DFT results

Ru3As2 (P-3m1) by rMS-RPBEl -> mean atomic volume 15 Å^3/atom
Cd2SnPbGe2P2As2 (#1) by r²SCAN+SOC -> mean atomic volume 24 Å^3/atom
NiTe (#166), +1% [1-100] uniaxial strain by HSE06+D3(BJ) -> mean atomic volume 19 Å^3/atom [observed: unstrained NiTe (P63/mmc): volume 18.45 Å³/atom (diffraction)]
Ba2Ca2IBr7 (Cm) by rev-vdW-DF2 -> mean atomic volume 39 Å^3/atom
rock-salt ZrO (Fm-3m) by TM -> mean atomic volume 12 Å^3/atom [observed: volume 12.33 Å³/atom (diffraction)]
La2PdAl6 (#164) by OFR2 -> mean atomic volume 20 Å^3/atom
tetragonal SiS2 (I-42d) by LDA -> mean atomic volume 20 Å^3/atom [observed: volume 21.34 Å³/atom (diffraction)]
Sc3TaN4 (Cmmm) by OFR2 -> mean atomic volume 11 Å^3/atom
La2W4SiGe3C2 (I4mm), -0.8% uniaxial strain along [110] by PET-MAD-S 1.6 (machine-learned potential) -> mean atomic volume 17 Å^3/atom
LiZrPdIn (F-43m) by BLYP+SOC -> mean atomic volume 18 Å^3/atom
TiNb2Ru3 (#123) by r2SCAN -> mean atomic volume 15 Å^3/atom
SrHg (#221) by PBEsol -> mean atomic volume 30 Å^3/atom [observed: volume 30.93 Å³/atom (diffraction)]
ordered Ga0.25Al0.75P0.5Sb0.5 (#115), -1% [001] uniaxial strain by PET-OMat-S (machine-learned potential) -> mean atomic volume 25 Å^3/atom
Cu3AsSe3S (#160), pressure: 1 GPa by PET-MAD-S 1.6 (machine-learned potential) -> mean atomic volume 20 Å^3/atom
PtAu4 (#87), under biaxial strain of -1.5% in the (100) plane by PBEsol -> mean atomic volume 16 Å^3/atom
Al4Ge (#87) by HSE06 -> mean atomic volume 17 Å^3/atom
LiO8 (#8), pressure: 1.5 GPa by r2SCAN -> mean atomic volume 10 Å^3/atom
CuBOSe (#9), pressure: 6 GPa by r2SCAN -> mean atomic volume 12 Å^3/atom
LuCuO2 (#194) by PET-OMAD-S (machine-learned potential) -> mean atomic volume 14 Å^3/atom
RbNaMgO2 (#15), under biaxial strain of +1.5% in the (001) plane by MACE-MPA-0 (machine-learned potential) -> mean atomic volume 17 Å^3/atom
SnPtS4 (#164) by r²SCAN+D3(BJ) -> mean atomic volume 21 Å^3/atom
LaMo2Si2C (#123) by PET-OMAD-S (machine-learned potential) -> mean atomic volume 16 Å^3/atom
MgTiIrGa (#216), +1% [111] uniaxial strain by r2SCAN -> mean atomic volume 15 Å^3/atom
FrLiCuPo2 (#119) by PET-MAD-S 1.6 (machine-learned potential) (remark: doubtful: it relaxed to a cell whose proportions differ from the given one's by over 8%) -> mean atomic volume 33 Å^3/atom